With SCAN+rVV10, we obtain for α-selenium dioxide a volume per atom of 14.4 Å^3/atom. Measurements on it find a volume of 14.58 Å³/atom (139 K, diffraction).
Calculations on CrB-type yttrium monosilicide with optPBE-vdW yield a lowest ω_opt(Γ) (< 0 if imaginary) of 143.0 cm^-1.
Calculations on ordered Cd0.6Mg0.4Se0.2Te0.8 in I-4m2 with GGA-PBEsol yield a theoretical min. direct gap of 1.026 eV.
With HSE, we obtain for HfPb2GeO8 in Immm (on the lattice of HfSn2GeO8) a theoretical bandgap energy of 2.54 eV.
Calculations on Rh2Co3Ni in C2/m (+1% uniaxial deformation along [001]) with GGA-PBEsol (remark: without LO-TO splitting) yield a highest-frequency Γ mode without LO–TO splitting of 277 cm^-1.
Calculations on tetragonal YNbO4 in I41/a with r2SCAN+D3(BJ) (remark: without LO-TO splitting) yield a highest-frequency Γ mode without LO–TO splitting of 804 cm^-1. As measured, YNbO4 (M fergusonite (monoclinic), C2/c) has a highest zone-centre phonon of 815 cm⁻¹ (powder, Raman-active modes only, Raman spectroscopy).
With DD-r2SCANH, we obtain for Cs2LiInF6 in P-3m1 (+0.75% [11-20]/[0001] shear strain) a theoretical min. direct gap of 11.22 eV.
Calculations on Ti2SnSe6 in P-3m1 with GGA-PBEsol (remark: doubtful: it includes the strain energy of another functional's geometry) yield a heat of formation of -0.84 eV/atom.
With GGA-PBEsol, we obtain for VNiSi in Imma (fixed NbNiSi cell) a λe-ph of 0.422 and an electron mean free path (EMFP) at 300 K of 2.466 nm.
Calculations on KPtO6I in P312 ((11-20) biaxial strain, ε = +0.75%) with GGA-PBEsol yield a low-frequency dielectric constant of 7.4.
With r2SCAN+SOC, we obtain for V6C3N2 in C2/m a volume per atom of 9.5 Å^3/atom.
Calculations on Pd2In3 in P-3m1 with r²SCAN yield a lowest ω_opt(Γ) (< 0 if imaginary) of 90.24 cm^-1.